Calculated properties

ilmenite-type SnZnO3 (biaxial ε_∥ = +1.5%, (0001) plane) was studied in DFT (r2SCAN) (remark: without LO-TO splitting), where its ω_max(Γ) equals 616 cm^-1. ordered MgS0.8Te0.2 in I-4m2, #119 (biaxial ε_∥ = +2%, (001) plane) was studied in r2SCAN+D3(BJ)-ATM (remark: without LO-TO splitting), where its ω_max(Γ) equals 379 cm^-1. Within DFT (r2SCAN), RuCaSr2Se6 in I4/m, #87 (remark: without LO-TO splitting) is found to have an ω_max(Γ) of 265 cm^-1. Within SG4, Ni2Nb in Fd-3m, #227 (remark: without LO-TO splitting) is found to have an ω_max(Γ) of 399 cm^-1. Zr3Se3S2Te in P1, #1 was studied in rVV10 (remark: without LO-TO splitting), where its ω_max(Γ) equals 286 cm^-1. Within DFT (r2SCAN), ZnNa2KH5 in Immm, #71 (biaxial ε_∥ = -0.5%, (001) plane) (remark: without LO-TO splitting) is found to have an ω_max(Γ) of 1291 cm^-1. Within hybrid DFT (HSE06), NbV in Fd-3m, #227 (remark: doubtful: a missing or small moment may come from starting with too little spin, or none; without LO-TO splitting) is found to have an ω_max(Γ) of 234 cm^-1. Within vdW-DF2, Be2CuAlTe4 in I-42m (remark: without LO-TO splitting) is found to have an ω_max(Γ) of 420 cm^-1. Al3BN2P2 in P-4m2, #115 (+2.4% biaxial strain parallel to (001), zero out-of-plane strain) was studied in DFT (LDA) (remark: without LO-TO splitting), where its ω_max(Γ) equals 698 cm^-1. Within hybrid DFT (HSE06), HgZnSeS in Cc (+1.2% uniaxial strain along [010]) (remark: without LO-TO splitting) is found to have an ω_max(Γ) of 296 cm^-1. Ru3CuNi2Pt2 in Fmmm, #69 (biaxial ε_∥ = -2%, (001) plane) was studied in PET-MAD-S 1.6 (machine-learned potential) (remark: without LO-TO splitting), where its ω_max(Γ) equals 280 cm^-1. Within DFT (r2SCAN), In2B2AsBi3 in C2, #5 (remark: without LO-TO splitting) is found to have an ω_max(Γ) of 529 cm^-1. NbRb3Se4 in I-43m, #217 was studied in DFT (r2SCAN) (remark: without LO-TO splitting), where its ω_max(Γ) equals 308 cm^-1. Na2Rb4PAs in P-6m2, #187 (at the lattice parameters of K4Na2PAs) was studied in PET-MAD-S 1.6 (machine-learned potential) (remark: without LO-TO splitting), where its ω_max(Γ) equals 190 cm^-1. Within rVV10, 2H-TaS2 in P63/mmc (+3% uniaxial strain along [1-100]) (remark: without LO-TO splitting) is found to have an ω_max(Γ) of 381 cm^-1. As measured, unstrained TaS2 (2H, P63/mmc) has a highest zone-centre phonon of 400 cm⁻¹ (Raman spectroscopy). Within hybrid DFT (HSE06), SnGdN in P4/nmm, #129 (at p = 2 GPa) (remark: without LO-TO splitting) is found to have an ω_max(Γ) of 537 cm^-1. PbY2CdO6 in R3, #146 was studied in DFT (PBEsol) (remark: without LO-TO splitting), where its ω_max(Γ) equals 565 cm^-1. Within DFT (PBEsol), Pt2MgSrSi2 in P-3m1, #164 (remark: without LO-TO splitting) is found to have an ω_max(Γ) of 342 cm^-1. MnCrCaP2 in I-4m2, #119 was studied in DFT (r2SCAN) (remark: doubtful: it relaxed to a cell whose proportions differ from the given one's by over 8%; without LO-TO splitting), where its ω_max(Γ) equals 384 cm^-1. Within DFT (r2SCAN), AuSr2O2Cl in R-3m, #166 (remark: without LO-TO splitting) is found to have an ω_max(Γ) of 598 cm^-1. PtBa in P63/mmc, #194 was studied in HSE03 (remark: without LO-TO splitting), where its ω_max(Γ) equals 138 cm^-1. Within DFT (PBEsol), VSb2 in I4/mcm, #140 (remark: without LO-TO splitting) is found to have an ω_max(Γ) of 240 cm^-1. VMoB4 in Immm, #71 was studied in PET-OMat-S (machine-learned potential) (remark: without LO-TO splitting), where its ω_max(Γ) equals 864 cm^-1. MoVN in P4/nmm, #129 was studied in HISS (remark: without LO-TO splitting), where its ω_max(Γ) equals 673 cm^-1.